HSE03 run on VNi2Zn (space group P4/mmm), lattice fixed to that of VRu2Zn finished: net magnetic moment μ = 0.83 Bohr magnetons per atom
DFT-LDA run on MnAlF5 (space group Immm), +0.8% biaxial strain in the (100) plane finished: net magnetic moment μ = 0.71 Bohr magnetons per atom
HISS run on MgCuF4 (space group P21/c) finished: net magnetic moment μ = 0.17 Bohr magnetons per atom
HSE run on LiMgPdSn-type VFeCoSi (remark: doubtful) finished: net magnetic moment μ = 0.50 Bohr magnetons per atom; vs lab value: VFeCoSi (alloy, Fm-3m): saturation moment per atom 0.525 μB (film, 10 K, saturation magnetisation)
r²SCAN run on 1T-VSe2 finished: net magnetic moment μ = 0.36 Bohr magnetons per atom
r2SCAN+rVV10 run on MnAl2Te4 (space group I-42m), [001], [110] shear strain component = +2.25% finished: net magnetic moment μ = 0.00 Bohr magnetons per atom
r²SCAN run on InGa3TiSb5 (space group R3m) finished: net magnetic moment μ = 0.10 Bohr magnetons per atom
HSE run on YTiAg4 (space group Cmmm) finished: net magnetic moment μ = 0.19 Bohr magnetons per atom